Simulation summary

## tetragonal NbGeSb in P4/nmm
LDA results
volume: 18.3 Å³ per atom

## tetragonal Sr3Sc2O6 in I4/mmm
r²SCAN+rVV10 results
volume: 14.9 Å³ per atom

## cubic Hf2ReCu in Fm-3m
r²SCAN results
volume: 17.1 Å³ per atom

## orthorhombic Mn3Al2Ge in Cmmm
r²SCAN results
volume: 13.9 Å³ per atom

## rhombohedral TbB in R-3m
r²SCAN+D4 results
volume: 17.1 Å³ per atom

## ZrNbNi6 in Pmm2
r²SCAN results
volume: 12.5 Å³ per atom

## orthorhombic YTi2O5 in Pmn21
r²SCAN+U results
volume: 12.8 Å³ per atom

## monoclinic K3As2Te4 in C2/c
r²SCAN results
volume: 40.5 Å³ per atom

## hexagonal ErAgSn in P63mc
r²SCAN+rVV10 results
volume: 22.8 Å³ per atom

## triclinic Mg3HgCd8Te12 in P1
HSEsol results
volume: 33.7 Å³ per atom

## rhombohedral Ta2W3Mo2 in R-3m
r²SCAN results
volume: 16.3 Å³ per atom

## NaCa4Ti4TaSi5O25 in P1
r²SCAN+U results
volume: 11.7 Å³ per atom

## zinc-blende PbTe in F-43m, no spin
HSEsol results
volume: 46.7 Å³ per atom
measured: PbTe (Fm-3m): volume = 33.90 Å³/atom (diffraction)

## rhombohedral Zr3TiN4 in R-3m
r²SCAN+rVV10 results
volume: 11.4 Å³ per atom

## cubic Sc16InGe7Se32 in P-43m
r²SCAN results
volume: 25.8 Å³ per atom

## ScIn(AsO4)2 in C2/m
HSE06 results
volume: 13.1 Å³ per atom

## Zr6ON5 in P63/mcm
r²SCAN results
volume: 12.3 Å³ per atom

## orthorhombic Li4VS4 in Pnma
r²SCAN+rVV10 results
volume: 18.4 Å³ per atom

## HfCrSi in Pnma
r²SCAN results
volume: 15.8 Å³ per atom

## tetragonal Ca7SnSb2O2 in I4mm, no spin
r²SCAN results
volume: 24.7 Å³ per atom

## orthorhombic LaNiIn4 in Cmcm
r²SCAN results
volume: 23.0 Å³ per atom
measured: volume = 22.78 Å³/atom (diffraction)

## CaMgPt2P2 in P-3m1
r²SCAN results
volume: 18.5 Å³ per atom

## CdZn2S3 in Cmc21
r²SCAN results
volume: 21.3 Å³ per atom

## LaGa2 in P6/mmm
r²SCAN+rVV10 results
volume: 23.6 Å³ per atom
measured: volume = 23.71 Å³/atom (diffraction)

## CaPbSe2 in P4/mmm
r²SCAN+rVV10 results
volume: 27.6 Å³ per atom

## Mg2In5 in C2/c
r²SCAN results
volume: 24.5 Å³ per atom

## orthorhombic TlIn2GaTe4 in I222
HSE06 results
volume: 32.5 Å³ per atom

## tetragonal rubidium tetrafluoroaluminate in P4/mbm
r²SCAN+rVV10 results
volume: 13.4 Å³ per atom
measured: volume = 13.74 Å³/atom (diffraction)

## langasite-type CNGS
HSE06 results
volume: 12.4 Å³ per atom

## monoclinic La24In7SbO48 in Cm
r²SCANh results
volume: 16.5 Å³ per atom

## LiInSnO4 in Imma
r²SCAN+rVV10 results
volume: 12.6 Å³ per atom

## trigonal Mo2SeS3 in P3m1
r²SCAN+D4 results
volume: 18.8 Å³ per atom